Calculated properties

[PBEsol+D3(BJ)] InTe (indium monotelluride) [No. 160], free-standing 2D crystal, thickness 1 layer: VBM depth below vacuum = 5.51 eV
[r2SCAN] NaCl-type magnesium selenide(001), 10.9 Å thick film: theoretical smallest direct gap = 3.022 eV; vs observed: bulk MgSe (zincblende, F-43m): band gap = 4.0 eV
[PBE] CsCl-type GaCo(110), 4.1 Å thick film (remark: doubtful): D(E) averaged from about 0.2 eV below to about 0.2 eV above EF = 1.645 states/eV per atom
[PET-MAD-S 1.6 (machine-learned potential)] AuCuSn8 [C222]: isotropic shear modulus μ (Hill approximation) = 14.42 GPa, Young's modulus E in the Hill approximation = 39.73 GPa
[PBE0@PBE] ordered ZnS0.8Se0.2(100) [No. 44], 3.8 Å thick film: theoretical E_gap = 4.63 eV
[PET-OMat-S (machine-learned potential)] Ag3Rh [No. 221]: ΔEf = 0.21 eV/atom
[GLLB-SC] OsRuP4 [P21/c]: harmonic average of the effective mass of holes over crystal directions = 0.335 mₑ
[HSEsol] InSc3Al2N6 [No. 8]: theoretical E_gap = 3.45 eV
[rev-vdW-DF2] NbWS2Te2 [P-6m2], P substituting for S, 12.5% P: D(E) averaged from about 0.4 eV below to about 0.4 eV above EF = 0.559 states/eV per atom
[PBEsol] K2TaNbO6 [Fm-3m]: theoretical E_gap = 1.81 eV; vs observed: KTa0.5Nb0.5O3 (alloy): band gap = 3.6 eV
[r2SCAN] Zr2GeSiO8 [No. 82], neutral silicon on the zirconium site (SiZr) (site 2 of 2), 24-atom supercell, referenced to the pure elements (remark: doubtful: it includes the strain energy of another functional's geometry): ΔEf = 6.18 eV
[r2SCAN] CrI3, sheet: theoretical E_gap = 1.54 eV
[PET-MAD-S 1.6 (machine-learned potential)] Nb2W2S3Se5 [No. 156], neutral niobium vacancy (VNb) (next to 6 Se), 36-atom supercell, referenced to the pure elements (remark: doubtful: it includes the strain energy of another functional's geometry): ΔEf = 4.55 eV
[PBEsol] GeC (germanium carbide) [No. 156], neutral carbon vacancy (VC) (site 3 of 5), 30-atom host supercell, C-rich regime: ΔEf = 2.54 eV
[PET-OMat-S (machine-learned potential)] RuNiAl2 [No. 123]: incompressibility = 170 GPa
[r²SCAN+rVV10] Bi3Se4 [R-3m], Pb substituting for Bi (site 1 of 2), 1 in 12 (remark: doubtful: it includes the strain energy of another functional's geometry): substitutional energy = -1.08 eV
[PBE] LiPt, thin film exposing the (11-20) face, approximately 8 Å thick: D(E) averaged from about 0.2 eV below to about 0.2 eV above EF = 0.533 states/eV per atom
[r2SCAN] Na2TaNbO6 [No. 146]: effective mass of electrons = 0.74 mₑ
[RPBE] Heusler FeCo2In(110), 8.3 Å thick film: work function = 4.34 eV
[PBE] AgAl6 [R-3], (11-20) surface, 3.8 Å film: D(E) averaged from about 0.2 eV below to about 0.2 eV above EF = 0.361 states/eV per atom
[LDA] S [P3221]: V/N = 20.8 Å3/atom; vs observed: S (Fddd): volume = 25.76 Å³/atom (298 K, diffraction)
[LDA] w-boron nitride(10-10) [No. 186], 8.9 Å thick film: VBM depth below vacuum = 6.68 eV
[PET-MAD-S 1.6 (machine-learned potential)] cesium silver indium chloride double perovskite [No. 225]: V/N = 29.1 Å3/atom; vs observed: volume = 28.68 Å³/atom (213 K, diffraction)
[PBEsol] monoclinic gallium oxide(001), 22.6 Å thick film: electron affinity = 5.74 eV; vs observed: Ga2O3 (C2/m): electron affinity = 4 eV